Formula	Space group	System	Theory	Remark	εs	measured
perovskite-type NbRbO3	Amm2, No. 38	+2.4% [001] uniaxial strain	DFT (PBEsol)	-	39.9	unstrained NbRbO3 (Amm2): static permittivity = 76 (powder, 200 K, dielectric measurement)
Sn3HfO8	Cmmm, No. 65	-0.5% (001) biaxial strain	DFT (PBE)	-	14.9	-
calcite-type ScBO3	R-3c, No. 167	strained +1.2% in shear between [0001] and [1-100]	DFT (PBEsol)	doubtful: differences from other cells or methods may come from unequal k-meshes, smearings or other settings	14.4	-
Y2GaN3	P3m1, No. 156	-	DFT (PBEsol)	doubtful	14.8	-
MoW3S8	P-6m2, No. 187	+2.4% [0001] uniaxial strain	PBE+D3(BJ)	-	11.5	-
ScGaO3	R3m, No. 160	-	DFT (PBEsol)	-	36.2	-
ZnMgO2	I4_1/amd, No. 141	-	DFT (PBEsol)	-	15.9	-
brizziite (NaSbO3)	-	-	DFT (PBEsol)	-	7.8	-
NbZrBaKO6	F-43m, No. 216	-	DFT (PBEsol)	-	117.7	-
delafossite CuScO2	R-3m, No. 166	+2.4% [0001] uniaxial strain	DFT (PBEsol)	-	13.8	-
spinel ZnIn2O4	Fd-3m	-	DFT (PBEsol)	doubtful	11.1	-
Zn3HgS4	Pm, No. 6	under an applied pressure of 1.5 GPa	DFT (PBEsol)	doubtful	10.6	-
Zn3SSe2	P3m1, No. 156	-	DFT (PBEsol)	-	9.9	-
ZrGeO4	Cmmm, No. 65	uniaxial ε_[100] = +3%, ε⊥ = 0	DFT (PBEsol)	doubtful	27.5	-
NbNa3S4	P-43m, No. 215	-	DFT (PBEsol)	-	3.3	-
ThO2	Fm-3m, No. 225	+2% (001) biaxial strain	PBEsol+D3(BJ)-ATM	-	21.4	unstrained ThO2 (Fm-3m): static permittivity = 18.9 (low-frequency dielectric measurement)
CaMg2Sb2	P-3m1	-	DFT (PBEsol)	-	16.9	-
fluorite-type BaBr2	-	-	DFT (PBEsol)	-	7.9	-
GeSi3O8	Cmmm, No. 65	-0.5% (001) biaxial strain	DFT (PBEsol)	-	11.2	-
elpasolite Cs2LiYCl6	Fm-3m	at 6 GPa	r2SCAN meta-GGA	-	6.5	-
In5BP6	Cm, No. 8	-	DFT (PBEsol)	doubtful	15.3	-
CuAu-ordered Ga2PAs	P-4m2, No. 115	+1% [001] uniaxial strain	DFT (PBEsol)	doubtful	14.4	-
GaInScN3	P3m1, No. 156	-	DFT (PBEsol)	-	47.0	-
SnZrSr2O6	I4/m, No. 87	-1.6% [001] uniaxial strain	DFT (PBEsol)	-	27.3	-